Simulation summary

B2 AuZn (space group Pm-3m), +2% equibiaxial strain in (001) by AM05 (remark: doubtful) -> E_strain 0.841 meV/atom
Ca3SbVO7 (space group I4mm) by PET-OMat-S (machine-learned potential) -> lowest zone-center optical phonon frequency (negative if imaginary) -63.43 1/cm
NiSi2 (space group Fm-3m) by GGA-PBE -> V/N 13.4 A^3/atom; vs measured: volume 13.17 Å³/atom (diffraction)
SnGeO4 (space group Cmmm), +2.25% shear, axes [100] and [001] by MS2 -> computed energy band gap 1.34 eV